First-principles data

With PBEsol, we obtain for the Ti-Ir-Ga compound Ti2Ir3Ga [C2/m, no. 12] an average volume per atom of 14.3 Å³ per atom.
Calculations on molybdenum dinitride [R-3m, no. 166] with r2SCAN+rVV10 yield an average volume per atom of 9.4 Å³ per atom.
With r2SCAN+rVV10, we obtain for Ba2PbTiO6 [Fm-3m] an average volume per atom of 14.0 Å³ per atom.
Calculations on ZrOSe [R-3m] with r2SCAN+rVV10 yield an average volume per atom of 18.0 Å³ per atom.
With PBE0, we obtain for MgBe2(PO4)2 [C2/c, no. 15] an average volume per atom of 11.1 Å³ per atom.
Calculations on the Rb-Sc-In compound Rb4Sc19In10 [P-3m1, no. 164] with r2SCAN+rVV10 yield an average volume per atom of 30.6 Å³ per atom.
Calculations on AcTiO3 [I4/mcm] with r2SCAN yield an average volume per atom of 12.8 Å³ per atom.
Calculations on KAl2PSe2 [P-4m2, no. 115] with r2SCAN yield an average volume per atom of 24.3 Å³ per atom.
Calculations on K3TlNbO3F3 [P4mm, no. 99] with r2SCAN+rVV10 yield an average volume per atom of 17.0 Å³ per atom.
Calculations on Cs3SbO [P-4m2, no. 115] with r2SCAN yield an average volume per atom of 40.8 Å³ per atom.
Calculations on BiSbO3 [Pna21, no. 33] with r2SCAN yield an average volume per atom of 17.7 Å³ per atom.
Calculations on GeP2N4 [Pna21, no. 33] with r2SCAN+rVV10 yield an average volume per atom of 12.1 Å³ per atom.
Calculations on K3Zn6N5 [P63/mmc] with r2SCAN+rVV10 yield an average volume per atom of 23.2 Å³ per atom.
Calculations on Sr8Au2Se7 (strontium gold selenide) [R-3m, no. 166] (spin-unpolarized) with r2SCAN+rVV10 yield an average volume per atom of 29.9 Å³ per atom.
Calculations on Nb5Pb2Te2 [Cmmm] with r2SCAN+rVV10 yield an average volume per atom of 22.3 Å³ per atom.
Calculations on Nb3Pb2N (niobium lead nitride) [I4/mmm, no. 139] with r2SCAN yield an average volume per atom of 20.7 Å³ per atom.
With r2SCAN+rVV10, we obtain for Th2CAs [Fd-3m] an average volume per atom of 22.9 Å³ per atom.
With r2SCAN+U, we obtain for Mn8WSi15O40 [P-1, no. 2] an average volume per atom of 9.9 Å³ per atom.
With r2SCAN, we obtain for KBiTe2 (potassium bismuth telluride) [C2/c, no. 15] an average volume per atom of 40.9 Å³ per atom.
With r2SCAN, we obtain for W2O7 [R3] an average volume per atom of 15.1 Å³ per atom. As measured, W2O7 (Fd-3m) has a volume of 14.77 Å³/atom (diffraction).
With r2SCAN, we obtain for AlTaN2 (aluminum tantalum nitride) [P63/mmc, no. 194] an average volume per atom of 9.4 Å³ per atom.
Calculations on Mg15V2O18 (magnesium vanadium oxide) [P-31m, no. 162] with HSE06 yield an average volume per atom of 9.5 Å³ per atom.
With r2SCAN, we obtain for potassium pyrovanadate [P212121, no. 19] an average volume per atom of 18.6 Å³ per atom.
Calculations on Pt5AgP (platinum silver phosphide) [P4/mmm, no. 123] with r2SCAN yield an average volume per atom of 15.5 Å³ per atom.